Relaxed structures from a DFT study of interstitial H in NbO2 (I41/a)

They can include metastable forms and reference structures, such as a clean host or a free molecule. Learned potentials proposed many of the starting structures, and made any amorphous part.

A periodic cell (HNb32O64, charge +1), relaxed in r2SCAN with forces of up to 0.15 eV/Å left:
97
Lattice="-6.8629 -6.8629 -2.9952 -6.8629 6.8629 -2.9952 0 0 -11.981" pbc="T T T"
O -12.031 0.15 -16.423
O -10.645 -1.633 -14.961
O -10.124 1.685 -14.922
O -7.004 1.761 -14.897
Nb -8.72 -1.634 -14.804
O -8.653 -3.262 -13.598
Nb -5.154 -1.582 -13.642
Nb -8.594 1.841 -13.639
Nb -5.119 5 -13.612
Nb -8.405 -5.276 -13.518
O -12.024 0.347 -13.463
O -5.116 -3.579 -13.4
O -8.551 -0.161 -13.353
O -5.149 0.365 -13.408
O -5.012 3.04 -13.385
O -8.606 3.777 -13.398
Nb -12.02 -1.57 -13.295
Nb -5.251 -5.149 -12.136
Nb -1.818 -1.818 -12.11
Nb -8.43 -1.748 -12.123
O -3.753 -1.654 -11.957
H -3.341 0.437 -12.001
O -9.962 1.721 -11.989
O -6.488 5.114 -11.981
O -7.205 -5.129 -11.877
O -10.47 -1.729 -11.937
O -6.509 -1.744 -11.948
O -3.219 1.411 -11.923
O -7.286 1.751 -11.935
Nb -11.875 1.731 -11.799
Nb -5.417 1.751 -11.808
Nb -8.428 5.148 -11.801
O -1.63 -0.348 -10.568
O -5.102 -3.777 -10.507
O -8.61 -3.078 -10.503
O -8.59 -0.359 -10.501
O -12.029 0.164 -10.452
O -5.163 0.193 -10.54
O -5.046 3.247 -10.517
O -8.614 3.602 -10.518
Nb -8.595 -5.005 -10.281
Nb -5.133 -1.854 -10.313
Nb -8.641 1.563 -10.281
Nb -4.995 1.7 -9.12
O -7.032 -5.085 -9.029
O -10.627 -1.714 -8.995
O -6.69 -1.724 -9.033
O -3.59 -1.645 -9.029
O -7.042 1.74 -8.98
O -3.04 1.686 -9.019
O -10.127 1.692 -8.862
O -6.689 5.079 -8.909
Nb -8.703 -1.737 -8.795
Nb -5.138 -1.59 -7.644
Nb -8.566 1.878 -7.609
Nb -5.131 4.98 -7.626
O -1.681 -0.165 -7.516
O -11.992 0.318 -7.485
O -5.144 0.348 -7.459
O -5.129 3.037 -7.459
O -5.148 -3.591 -7.384
O -8.554 -3.276 -7.384
O -8.552 -0.179 -7.447
O -8.592 3.81 -7.444
Nb -11.977 -1.591 -7.295
Nb -5.257 -5.167 -6.138
Nb -8.418 -1.699 -6.135
Nb -1.847 -1.707 -6.147
O -3.768 -1.696 -5.961
O -9.937 1.691 -5.997
O -7.217 1.697 -5.997
O -3.256 1.687 -5.988
O -6.479 5.15 -5.982
O -7.218 -5.194 -5.919
O -10.441 -1.744 -5.907
O -6.492 -1.712 -5.94
Nb -11.871 1.714 -5.802
Nb -5.295 1.696 -5.799
Nb -8.408 5.174 -5.822
Nb -1.7 1.583 -4.643
O -8.593 3.588 -4.62
O -5.109 -3.797 -4.509
O -8.576 -0.325 -4.518
O -1.677 -0.345 -4.459
O -5.13 0.173 -4.503
O -5.097 3.246 -4.536
Nb -8.531 -4.989 -4.383
O -8.634 -3.082 -4.4
Nb -5.126 -1.879 -4.317
Nb -8.565 1.603 -4.308
O -6.988 -5.111 -3.111
Nb -4.999 1.708 -3.127
O -6.692 -1.697 -3.048
O -3.594 -1.662 -3.003
O -3.051 1.673 -2.955
O -6.66 5.009 -2.934
O -1.699 -0.222 -1.391

A periodic cell (HNb32O64, charge +1), relaxed in r2SCAN with forces of up to 0.16 eV/Å left:
97
Lattice="-6.8629 -6.8629 -2.9952 -6.8629 6.8629 -2.9952 0 0 -11.981" pbc="T T T"
H -13.198 0.191 -16.711
O -12.236 0.301 -16.557
O -10.141 1.573 -15.099
O -10.658 -1.626 -15.03
O -7.064 -5.052 -14.9
O -7.035 1.668 -14.901
O -6.663 5.163 -14.873
Nb -8.693 -1.697 -14.813
Nb -8.619 1.85 -13.662
Nb -5.107 -1.694 -13.645
Nb -5.091 4.905 -13.632
O -12.025 0.314 -13.469
O -5.145 0.273 -13.469
O -5.158 3.026 -13.517
O -8.668 -3.243 -13.406
O -8.609 -0.172 -13.413
O -8.596 3.776 -13.443
Nb -12.006 -1.662 -13.318
O -5.115 -3.654 -13.235
Nb -1.81 -1.731 -12.15
O -7.22 -5.159 -12.068
Nb -8.395 -1.706 -12.13
O -3.297 1.723 -12.099
O -6.46 5.202 -12.051
O -10.462 -1.706 -11.966
O -9.96 1.722 -12.009
O -7.251 1.701 -12.031
Nb -5.297 -5.137 -11.908
O -6.481 -1.722 -11.941
O -3.736 -1.711 -11.925
Nb -5.323 1.646 -11.865
Nb -11.88 1.683 -11.781
Nb -8.402 5.15 -11.829
Nb -1.819 1.609 -10.655
O -5.162 3.242 -10.629
O -8.545 3.594 -10.551
O -5.135 -3.788 -10.473
O -8.579 -3.073 -10.514
O -8.579 -0.347 -10.492
O -1.695 -0.319 -10.465
O -11.989 0.133 -10.454
O -5.177 0.166 -10.519
Nb -8.589 -5.004 -10.33
Nb -5.112 -1.81 -10.293
Nb -8.603 1.584 -10.331
Nb -5.034 1.736 -9.161
O -7.026 -5.128 -9.061
O -10.641 -1.729 -8.988
O -6.677 -1.741 -9.02
O -3.584 -1.704 -8.997
O -10.135 1.687 -8.936
O -7.047 1.719 -8.94
O -3.12 1.698 -8.943
O -6.682 5.114 -8.924
Nb -8.695 -1.718 -8.814
Nb -8.59 1.862 -7.655
Nb -5.121 4.967 -7.665
Nb -5.132 -1.561 -7.604
O -5.149 -3.622 -7.456
O -1.675 -0.165 -7.548
O -5.144 0.355 -7.483
O -5.126 3.047 -7.468
O -8.578 3.787 -7.465
O -8.581 -3.267 -7.427
Nb -12.01 -1.542 -7.366
O -8.602 -0.167 -7.435
O -12.035 0.413 -7.371
Nb -5.304 -5.18 -6.182
Nb -1.836 -1.713 -6.166
Nb -8.414 -1.712 -6.149
O -7.229 -5.161 -5.964
O -6.484 -1.727 -5.957
O -3.76 -1.739 -5.962
O -7.213 1.701 -6.043
O -3.251 1.719 -6.027
O -6.45 5.156 -6.022
O -10.468 -1.652 -5.95
O -9.984 1.744 -5.923
Nb -5.294 1.732 -5.816
Nb -8.414 5.158 -5.82
Nb -1.7 1.575 -4.659
O -5.147 -3.783 -4.641
O -5.137 0.15 -4.563
O -8.503 3.59 -4.559
O -8.612 -3.06 -4.517
O -8.523 -0.359 -4.521
O -1.674 -0.346 -4.494
O -5.15 3.26 -4.415
Nb -8.583 -4.995 -4.345
Nb -5.127 -1.83 -4.281
Nb -8.534 1.57 -4.339
Nb -5.006 1.639 -3.162
Nb -5.012 -4.86 -2.98
O -6.716 -1.758 -3.018
O -3.533 -1.692 -3.042
O -3.068 1.677 -2.987
O -1.643 -0.164 -1.507

A periodic cell (HNb32O64, charge +1), relaxed in r2SCAN with forces of up to 0.22 eV/Å left:
97
Lattice="-6.8629 -6.8629 -2.9952 -6.8629 6.8629 -2.9952 0 0 -11.981" pbc="T T T"
O -11.99 0.163 -16.44
O -10.639 -1.731 -14.992
O -10.127 1.747 -14.918
O -7.032 1.698 -14.947
O -6.717 5.11 -14.872
Nb -8.723 -1.685 -14.807
Nb -8.576 1.88 -13.661
Nb -5.135 -1.583 -13.643
Nb -5.145 4.989 -13.636
O -11.991 0.332 -13.506
O -5.094 0.36 -13.452
O -5.142 3.043 -13.452
O -5.145 -3.579 -13.395
O -8.473 -3.23 -13.435
O -8.575 -0.145 -13.432
O -8.579 3.795 -13.43
Nb -12.011 -1.592 -13.314
Nb -8.437 -1.685 -12.15
Nb -5.296 -5.16 -12.133
Nb -1.847 -1.72 -12.147
O -9.964 1.722 -12.071
O -6.51 5.185 -12.007
O -7.215 -5.148 -11.922
O -10.444 -1.729 -11.928
O -3.785 -1.679 -11.936
O -6.488 -1.613 -11.948
O -7.275 1.695 -11.916
O -3.23 1.758 -11.924
Nb -11.909 1.676 -11.794
Nb -5.323 1.692 -11.848
Nb -8.439 5.144 -11.808
Nb -1.632 1.584 -10.652
O -5.248 3.275 -10.617
O -8.525 -3.056 -10.539
O -1.685 -0.325 -10.463
O -5.181 -3.786 -10.449
O -8.63 -0.341 -10.382
O -12.007 0.135 -10.393
O -5.138 0.247 -10.412
Nb -8.781 1.595 -10.417
O -8.542 3.603 -10.367
Nb -8.569 -5.004 -10.291
Nb -5.152 -1.868 -10.345
O -3.59 -1.706 -9.089
Nb -4.887 1.833 -9.137
O -7.034 -5.172 -9.016
O -10.673 -1.798 -8.96
O -6.674 -1.644 -8.972
H -6.976 0.494 -8.96
O -7.084 1.471 -9.009
O -3.02 1.82 -9.032
Nb -8.75 -1.813 -8.862
O -6.703 5.227 -8.944
O -10.177 1.712 -8.824
Nb -5.162 5.021 -7.665
Nb -5.085 -1.562 -7.635
O -8.581 -0.221 -7.59
O -1.764 -0.128 -7.581
O -5.117 0.396 -7.578
Nb -8.65 1.876 -7.551
O -8.519 3.785 -7.577
O -5.139 -3.586 -7.505
O -12.064 0.332 -7.485
O -5.261 3.052 -7.484
O -8.555 -3.249 -7.336
Nb -12.074 -1.576 -7.331
Nb -5.297 -5.141 -6.158
Nb -8.432 -1.66 -6.13
Nb -1.859 -1.627 -6.143
O -7.246 -5.157 -5.969
O -10.501 -1.733 -6.021
O -6.495 -1.68 -6.027
O -7.267 1.649 -6.018
O -9.975 1.706 -6.024
O -3.297 1.765 -6.043
O -6.53 5.14 -6.043
O -3.795 -1.689 -5.945
Nb -11.941 1.727 -5.806
Nb -5.297 1.702 -5.839
Nb -8.448 5.182 -5.822
Nb -1.735 1.628 -4.647
O -8.615 3.599 -4.575
O -5.179 -3.778 -4.517
O -8.587 -3.022 -4.518
O -8.651 -0.336 -4.525
O -5.176 0.17 -4.546
O -5.255 3.243 -4.55
Nb -8.612 -4.963 -4.354
O -1.757 -0.305 -4.447
Nb -5.16 -1.869 -4.33
Nb -8.597 1.607 -4.32
Nb -5.016 1.706 -3.178
O -7.032 -5.102 -3.14
O -3.606 -1.752 -3.073
O -6.696 -1.667 -3.031
O -3.101 1.728 -2.968
O -1.736 -0.153 -1.51

A periodic cell (HNb64O128, charge -1), relaxed in r2SCAN with forces of up to 0.21 eV/Å left:
193
Lattice="6.8629 6.8629 8.9857 -6.8629 6.8629 8.9857 0 -13.7257 5.9905" pbc="T T T"
Nb 1.548 1.758 2.838
O 0.397 -1.72 2.947
O -0.369 -5.114 2.996
O -0.386 1.653 3.001
O -1.729 -3.305 4.499
O -1.705 -0.215 4.536
O 1.712 0.368 4.474
O 1.726 3.098 4.523
Nb -1.727 1.846 4.618
Nb 1.726 -1.548 4.652
O 0.155 -8.522 5.809
Nb 1.85 -5.125 5.809
O -0.141 -12.078 5.923
Nb -1.819 -1.756 5.898
O -3.262 1.692 5.926
O -0.178 1.65 5.907
O 3.763 1.703 5.987
O -0.152 -5.143 6.069
O 0.201 -1.76 6.07
Nb 1.827 1.714 6.175
Nb 1.681 -8.438 7.211
Nb 1.762 -1.854 7.332
Nb -1.726 1.568 7.303
Nb -1.718 -5.017 7.351
O 1.566 -10.46 7.463
O -1.656 -10.14 7.508
O 1.735 -6.51 7.496
O 1.779 -3.794 7.533
O -1.682 -0.368 7.525
O 1.611 3.244 7.526
O -1.656 3.526 7.482
O 5.137 3.765 7.543
Nb 1.382 5.278 7.487
O -1.67 -7.035 7.579
O -1.694 -3.084 7.577
O 1.737 0.163 7.567
Nb -5.126 5.295 7.594
Nb -1.56 5.128 8.709
Nb -1.463 -8.583 8.848
Nb -5.02 1.7 8.818
O -3.575 -1.697 8.944
Nb 1.561 1.706 8.853
O -3.594 5.139 8.929
O 0.475 -8.552 9.013
O 3.627 -5.22 9.031
O -3.087 -5.142 8.984
O -0.36 -5.14 9.006
O 0.392 -1.716 8.959
O 3.106 -1.706 9.001
O -3.083 1.715 9.009
O -0.373 1.703 9.031
O 3.615 1.712 9.024
O 3.041 5.203 8.987
Nb 4.959 5.458 8.977
Nb 1.558 -5.156 9.127
Nb -1.537 -1.682 9.185
O 0.377 5.125 9.185
Nb -5.123 -1.557 10.296
Nb 5.136 1.918 10.335
Nb -5.132 5.041 10.263
O -1.703 6.529 10.28
Nb 2.09 -8.7 10.441
O 1.729 -3.603 10.408
O -1.65 -9.953 10.46
H 3.838 -7.991 10.461
O -1.659 -7.18 10.461
O 1.76 -6.688 10.49
O -5.132 -3.57 10.537
O -1.717 -3.218 10.482
O -1.712 -0.117 10.483
O 1.71 0.339 10.498
O -5.119 0.371 10.521
O -5.132 3.102 10.48
O 1.756 3.076 10.472
O 5.142 3.841 10.467
O -1.724 3.886 10.524
O 1.706 7.032 10.483
O 5.245 -3.21 10.57
O 5.165 -0.163 10.611
Nb -1.724 1.969 10.632
O -5.114 7.044 10.564
Nb -1.738 -5.263 10.673
Nb 1.691 -1.589 10.67
Nb 1.757 4.998 10.745
O 5.13 6.469 10.674
O 0.424 -8.564 11.731
Nb -5.299 -5.126 11.818
Nb 1.842 -5.132 11.824
Nb -1.818 -1.635 11.827
Nb 1.838 8.602 11.83
O 3.773 -5.13 11.94
Nb 5.301 -1.733 11.941
O -0.17 1.805 11.914
O -3.664 -8.58 11.996
O -3.266 -5.074 12.041
O -0.188 -5.033 12.028
O -3.754 -1.68 11.971
O 3.254 -1.726 11.984
O 3.775 1.738 11.978
O -3.237 1.791 11.967
O 3.311 5.129 12.014
O -3.727 5.189 11.997
Nb -1.829 5.494 11.989
O -3.325 8.642 11.994
O 3.779 8.554 11.991
Nb -1.619 -8.582 12.117
O 0.178 -1.728 12.092
Nb -5.295 1.747 12.127
O 0.19 5.169 12.053
O -0.135 8.584 12.06
O 3.02 -8.744 12.184
Nb 1.846 1.726 12.171
Nb 5.353 5.116 12.241
O 5.003 -7.191 13.263
Nb 1.749 -1.87 13.346
Nb -1.698 1.733 13.342
Nb -1.746 8.429 13.275
O -5.11 -6.501 13.432
O 1.641 -6.525 13.446
Nb -1.735 -5.046 13.35
O -5.119 0.211 13.426
O -5.158 3.285 13.43
Nb 1.767 5.3 13.378
O -1.694 -6.981 13.484
O -5.116 -3.779 13.479
O 1.705 -3.792 13.508
O 5.113 -3.117 13.525
O -1.733 -3.011 13.532
Nb -5.127 -1.862 13.55
O 5.095 -0.356 13.484
O -1.672 -0.235 13.511
O 1.709 0.174 13.519
O -1.692 3.802 13.543
O 1.729 7.224 13.51
O 1.752 9.942 13.517
O 1.737 3.261 13.566
Nb 5.12 -5.164 13.671
Nb 5.15 1.569 13.671
O -1.703 6.489 13.736
Nb 1.576 1.707 14.834
O 3.525 -5.143 14.917
O -3.612 -1.646 14.906
O -3.59 5.149 14.937
O -0.377 8.607 14.94
O -3.084 -5.07 15.007
O -0.381 -5.092 14.979
O 0.369 -1.661 14.988
O 3.104 -1.686 14.983
O 3.605 1.691 15.043
O -3.072 1.759 15.009
O -0.372 1.766 15.041
O 0.358 5.124 14.969
O 3.112 5.143 15.033
Nb -5.036 -5.161 15.135
Nb -1.543 -1.798 15.059
Nb 1.56 8.584 15.145
Nb 1.56 -5.159 15.158
Nb 5.038 -1.727 15.178
Nb -1.555 5.03 15.163
Nb 5.122 -5.302 16.267
O 1.703 -3.583 16.411
O -1.73 -0.316 16.432
O 1.69 7.024 16.408
O -1.639 -3.112 16.492
O 1.714 0.345 16.479
O 1.757 3.074 16.453
O -1.698 6.568 16.514
O 1.732 10.111 16.456
O -1.787 3.702 16.579
Nb -1.717 8.66 16.605
Nb -1.721 -5.257 16.68
Nb 1.78 -1.589 16.694
Nb -1.725 1.661 16.655
Nb 1.738 5.001 16.651
O -3.779 -1.925 17.683
O -0.147 1.8 17.871
O 0.167 5.131 17.934
O 0.151 12.078 17.931
O 0.208 -1.723 17.991
O 3.338 -1.723 18.038
O -0.18 8.568 18.041
Nb -1.804 -1.654 18.133
Nb 1.851 1.724 18.149
Nb -1.847 5.216 18.212
Nb -1.653 1.671 19.326
O -1.803 -3.242 19.428
Nb 1.807 -1.852 19.361
O 1.697 0.171 19.537
O -1.238 -0.185 19.621
Nb -1.619 -1.778 20.843
O 0.379 5.202 20.937
O 0.302 -1.846 20.99
O -0.334 1.798 21.074

A periodic cell (HNb32O64, charge -1), relaxed in r2SCAN with forces of up to 0.18 eV/Å left:
97
Lattice="-6.8629 -6.8629 -2.9952 -6.8629 6.8629 -2.9952 0 0 -11.981" pbc="T T T"
O -11.973 0.146 -16.426
O -10.642 -1.791 -14.957
O -10.113 1.643 -14.976
O -7.04 1.663 -14.964
Nb -8.72 -2.044 -14.893
Nb -8.585 1.841 -13.692
Nb -5.136 4.986 -13.659
Nb -8.589 -5.079 -13.636
Nb -5.135 -1.59 -13.624
O -8.595 -0.371 -13.576
O -12.021 0.347 -13.467
O -5.114 0.335 -13.513
O -5.203 3.053 -13.471
O -8.495 3.761 -13.532
O -5.071 -3.623 -13.437
Nb -12.043 -1.597 -13.325
O -8.558 -3.02 -13.197
Nb -5.301 -5.168 -12.155
Nb -1.866 -1.684 -12.132
O -7.261 1.539 -12.11
O -9.988 2.014 -12.103
O -7.23 -5.115 -11.956
O -10.504 -1.737 -11.999
O -6.508 -1.652 -12.017
O -3.799 -1.734 -11.95
O -3.332 1.742 -12.012
O -6.505 5.197 -12.036
Nb -8.484 -1.357 -11.859
Nb -8.441 5.2 -11.864
Nb -5.289 1.679 -11.827
Nb -11.891 1.755 -11.828
H -9.451 0.178 -11.49
O -5.165 -3.803 -10.558
O -5.27 3.261 -10.573
O -8.59 -2.974 -10.521
O -1.715 -0.228 -10.527
O -11.958 0.184 -10.497
O -5.161 0.153 -10.49
Nb -8.598 1.551 -10.472
O -8.512 3.598 -10.511
Nb -8.598 -4.945 -10.336
Nb -5.185 -1.88 -10.332
O -7.983 -0.371 -10.146
Nb -5.06 1.724 -9.172
O -3.576 -1.76 -9.146
O -7.044 -5.053 -9.033
O -10.606 -1.704 -9.006
O -10.09 1.588 -9.047
O -3.121 1.796 -8.972
O -6.609 -1.97 -8.871
O -7.057 1.789 -8.935
O -6.697 5.18 -8.895
Nb -8.69 -1.731 -8.78
Nb -5.03 -1.605 -7.653
Nb -8.608 1.901 -7.719
O -1.722 -0.105 -7.56
Nb -5.147 4.989 -7.636
O -8.581 -0.168 -7.475
O -11.981 0.333 -7.525
O -5.141 0.325 -7.5
O -5.153 3.072 -7.457
O -8.612 3.807 -7.491
O -5.077 -3.615 -7.373
O -8.563 -3.242 -7.362
Nb -12.004 -1.595 -7.315
Nb -1.821 -1.675 -6.207
Nb -5.322 -5.174 -6.146
Nb -8.369 -1.662 -6.136
O -7.256 1.69 -6.075
O -7.233 -5.161 -5.967
O -10.449 -1.711 -5.978
O -6.45 -1.696 -5.996
O -9.918 1.698 -6.041
O -3.284 1.748 -6.05
O -6.502 5.188 -6.025
O -3.741 -1.703 -5.941
Nb -11.883 1.686 -5.826
Nb -5.313 1.689 -5.846
Nb -8.439 5.161 -5.808
Nb -1.742 1.604 -4.661
O -8.573 -3.039 -4.627
O -5.181 3.262 -4.592
O -5.064 -3.817 -4.547
O -1.717 -0.305 -4.48
O -5.153 0.155 -4.533
O -8.556 3.59 -4.479
O -8.572 -0.413 -4.419
Nb -8.584 1.537 -4.404
Nb -8.593 -5.006 -4.265
Nb -5.122 -1.884 -4.324
Nb -5.017 1.72 -3.18
O -6.976 -5.098 -3.047
O -6.682 -1.8 -2.999
O -3.589 -1.704 -3.049
O -3.097 1.743 -2.964
O -6.683 5.17 -2.961
O -1.718 -0.152 -1.491

A periodic cell (HNb64O128, charge -1), relaxed in r2SCAN with forces of up to 0.18 eV/Å left:
193
Lattice="6.8629 6.8629 8.9857 -6.8629 6.8629 8.9857 0 -13.7257 5.9905" pbc="T T T"
Nb 1.551 1.697 2.837
O 0.366 -1.691 2.962
O -0.378 1.679 3.032
O 1.63 -3.608 4.446
O 1.681 3.073 4.427
O -1.693 -3.257 4.46
O -1.717 -0.157 4.454
O 1.711 0.357 4.523
Nb 1.696 -1.59 4.661
Nb -1.734 1.876 4.669
Nb 1.843 -5.16 5.815
Nb -1.854 -1.696 5.825
O -0.163 -12.011 5.931
O 0.181 -8.612 5.943
O 3.73 2.025 5.895
O -3.28 1.721 5.957
O -0.189 1.795 5.965
O -0.172 -5.147 6.062
O 0.17 -1.697 6.076
Nb 1.825 1.765 6.151
Nb 1.726 -8.446 7.329
Nb -1.721 -4.963 7.327
Nb 1.745 5.274 7.306
Nb 1.724 -1.869 7.352
Nb -1.749 1.616 7.363
O -1.709 -7.022 7.522
O 1.732 -6.519 7.504
O 1.721 -3.792 7.505
O -1.7 -3.041 7.518
O -1.714 -0.304 7.496
O 1.756 0.194 7.479
O -1.7 3.653 7.507
O -1.682 -10.133 7.567
O 1.701 3.277 7.6
Nb -5.147 5.265 7.661
Nb -1.551 -8.555 8.835
Nb -5.057 1.718 8.817
Nb 1.54 1.702 8.834
Nb 5.032 5.136 8.801
Nb -1.542 5.227 8.752
O 3.608 -5.114 8.942
O -3.586 -1.717 8.887
O 0.38 -8.551 9.009
O -3.068 -5.14 8.978
O -0.36 -5.142 8.957
O 0.371 -1.665 8.961
O 3.137 -1.699 8.973
O 3.619 1.578 8.977
O -0.374 1.718 9.021
O -3.119 1.766 9.015
O -3.591 5.168 9.005
O 0.379 5.192 8.997
O 3.106 5.162 9.001
Nb 1.569 -5.154 9.14
Nb -1.569 -1.66 9.167
Nb -5.07 -1.602 10.329
Nb 5.127 1.852 10.298
O -1.716 3.854 10.307
Nb -5.119 4.985 10.327
O 1.727 -6.69 10.442
O 1.72 -3.593 10.413
O -1.684 -3.226 10.426
O 1.791 3.055 10.433
O 1.721 7.029 10.45
O -1.726 -9.92 10.455
O -1.697 -7.172 10.457
O -1.714 -0.123 10.499
O -5.189 0.322 10.47
O 1.719 0.342 10.465
O -5.16 3.066 10.512
O 5.11 3.776 10.488
O -1.716 6.497 10.515
O 5.151 6.516 10.494
O -5.125 7.024 10.522
Nb 1.732 -8.73 10.641
O -5.069 -3.635 10.564
O 5.17 -0.218 10.571
Nb 1.729 4.988 10.637
Nb -1.7 -5.229 10.651
O 5.164 -3.293 10.66
Nb 1.734 -1.581 10.661
Nb -1.741 1.903 10.706
Nb -5.293 -5.178 11.831
Nb 1.861 -5.143 11.806
Nb -1.828 -1.651 11.841
Nb 1.849 8.575 11.811
O 0.18 -8.579 11.931
O 3.292 -8.622 11.91
Nb 5.35 -1.727 11.926
O 6.458 1.695 11.929
O -0.122 1.791 11.929
O 3.268 5.156 11.921
O -3.786 -8.591 11.971
O 3.783 -5.175 11.995
O -3.246 -5.144 12.012
O -0.153 -5.116 12.042
O -3.759 -1.72 12.024
O 0.191 -1.743 12.039
O 3.283 -1.711 12.011
O -3.329 1.725 11.958
O 3.798 1.701 11.965
Nb -1.841 4.826 12.032
O -3.764 5.11 12.011
O 0.177 5.103 11.975
O -3.261 8.528 11.993
O -0.175 8.559 12.003
O 3.778 8.59 11.992
Nb -1.854 -8.532 12.103
Nb -5.306 1.689 12.14
Nb 1.841 1.702 12.149
Nb 5.293 5.154 12.144
Nb -1.716 -4.921 13.304
Nb 1.748 -1.867 13.317
Nb -1.722 1.826 13.321
Nb 1.725 5.273 13.32
Nb -1.73 8.685 13.286
O 5.167 -7.069 13.404
O -1.737 -6.97 13.449
O -1.69 -0.216 13.438
O -1.714 6.502 13.394
O -5.134 -6.529 13.477
O 1.737 -6.522 13.482
O -5.13 -3.815 13.463
O 1.747 -3.804 13.503
O 5.139 -3.093 13.501
O -1.718 -3.003 13.522
O 5.166 -0.356 13.514
O -5.175 0.15 13.451
O 1.741 0.165 13.536
O 1.78 3.253 13.539
O 1.756 7.206 13.473
O 1.691 9.907 13.505
Nb 5.145 -5.039 13.635
Nb 5.157 1.588 13.626
Nb -5.118 -1.885 13.655
O -1.695 3.858 13.756
Nb 1.571 1.708 14.824
O -0.368 -5.167 14.934
O 3.608 -5.164 14.94
O -3.08 -5.13 14.946
O -0.39 8.413 14.881
O -3.588 -1.693 14.954
O 0.391 -1.689 14.957
O 3.102 -1.73 14.968
O 3.623 1.695 15.005
O -3.099 1.779 15.002
O -0.351 1.77 15.013
O -3.626 5.134 14.968
O 0.363 5.2 14.954
O 3.087 5.152 15.003
Nb 1.568 -5.162 15.129
Nb -1.541 -1.613 15.107
Nb -1.608 5.506 15.11
Nb 1.561 8.545 15.144
Nb -5.012 -5.157 15.153
Nb 5.026 -1.724 15.184
H -2.574 7.04 15.46
Nb 5.151 -5.293 16.311
O 1.703 -3.605 16.408
O -1.689 -3.227 16.401
O -1.712 -0.1 16.446
O 1.659 10.12 16.393
O -5.15 -3.608 16.539
O 1.73 0.344 16.465
O 1.785 3.047 16.455
O -1.738 3.896 16.46
O 1.711 7.017 16.466
Nb -1.756 8.375 16.53
O -1.633 10.414 16.485
Nb -1.72 -5.306 16.595
Nb 1.738 -1.583 16.64
Nb -1.716 1.941 16.624
Nb 1.693 4.976 16.632
O -1.147 6.467 16.842
Nb -1.833 -1.692 17.762
O -0.153 1.77 17.908
O -3.763 -1.714 17.987
O 0.185 -1.691 18.012
O 3.271 -1.717 18.022
O -0.201 8.636 18.039
O 0.247 4.855 18.061
O 0.182 12.023 18.05
Nb 1.864 1.7 18.15
Nb -1.808 5.095 18.252
Nb 1.722 -1.886 19.305
Nb -1.705 1.571 19.287
O -1.648 -3.114 19.399
O -1.699 -0.35 19.483
O 1.739 0.154 19.512
O 0.373 -1.706 20.936
O -0.357 1.688 20.99
O 0.412 5.136 20.976
Nb -1.558 -1.763 21.108
